DFT results

Co1 F7 Li4 (F-43m)
functional: r²SCAN+U
lowest optical vibration at Γ: -106 cm⁻¹

Ca3 Pd4 Sc1 (Pmmm)
functional: r²SCAN
volume: 20.7 Å³ per atom

Ce3GeO8 (I-42m)
functional: r²SCAN
bulk modulus: 166 GPa

TbCo4Ga (Cmmm), double counting: fixed, bands: r2scan, kelvin: 600, wavelength: 5000
functional: r²SCAN+DMFT at 600 K with a fixed double counting
remark: 4f levels left out
paramagnet's gap in DMFT's optics: 0.0 eV
reflectance at 5000 nm by DMFT: 86 %
absorption coefficient at 5000 nm by DMFT: 33.3 per μm
weight of the conductivity under 0.5 eV by DMFT, as a share of the bands': 88 %
solar absorptance of a flat surface by DMFT: 35.5 %
daylight transmittance of a metal's 10 nm film by DMFT: 25 %

Hf1 O8 W2 (C2/c)
functional: r²SCAN
volume: 12.8 Å³ per atom

Ni1 Si2 Sm3 (Pnma)
functional: r²SCAN
bulk modulus: 75 GPa

W3TeO12 (P1)
functional: r²SCAN
volume: 12.6 Å³ per atom

Co1 Ru3 (Pmmn)
functional: r²SCAN
formation energy: 0.13 eV per atom

NaPt3Be2 (P4/mmm), spin-orbit: if heavy
functional: the Boltzmann equation for a metal (r²SCAN, scaled by Ziman's formula, with PBEsol's spin-orbit correction)
phonon-limited resistivity at 77 K by Ziman's formula in r2SCAN, with any correction for spin-orbit coupling: 0.99 μΩ cm

petedunnite (CaZnSi2O6) (C2/c)
functional: r²SCAN, of the electrons alone, at long wavelengths
birefringence: 0.039
refractive index: 1.748
measured: refractive index 1.72 (powder, at 589 nm, middle principal value, optical microscopy)

Mn2FeTaO6 (R3)
functional: r²SCAN+U, with HSE06's ε∞
static dielectric constant: 19.5

Ba1 Pd2 S3 (P21/m), (001) facet
functional: r²SCAN+rVV10
ionization energy: 2.97 eV

Ce3Pt3Sb4 (I-43d)
functional: r²SCAN+rVV10
magnetic moment: 0.00 μB per atom

MgCrO4 (Cmcm), (010) surface, no spin
functional: r²SCAN
surface energy: 0.70 J/m²

O6 Se2 Ti1 (P21/c)
functional: r²SCAN
bulk modulus: 48 GPa

Ca2 Li3 O6 Sb1 (Fddd)
functional: DD-RSH-CAM with spin-orbit coupling
calculated band gap: 6.95 eV

Se7 Y5 (C2/m)
functional: r²SCAN+rVV10
formation energy: -2.18 eV per atom

O4 Sn1 Ti1 (P-421m)
functional: HSE06
calculated least direct gap: 3.53 eV
calculated band gap with spin-orbit coupling: 3.53 eV
density: 5.72 g/cm³
energy above competing phases: 52 meV/atom

In1 Pt2 (I41/amd), (118) facet
functional: r²SCAN
surface energy: 1.23 J/m²

Ba1 Nb2 O6 (Pbam), (110) facet
functional: r²SCAN
surface energy: 0.90 J/m²

Pd5 Pt2 (C2/m)
functional: r²SCAN+rVV10
shear modulus: 61 GPa
Young's modulus: 167 GPa

Hf1 N2 Zn1 (Pna21)
functional: r²SCAN
bulk modulus: 152 GPa

In2TeS2 (Cc)
functional: r²SCAN+rVV10
formation energy: -0.59 eV per atom

As2 Be2 Ca1 (P-3m1)
functional: r²SCAN
volume: 17.6 Å³ per atom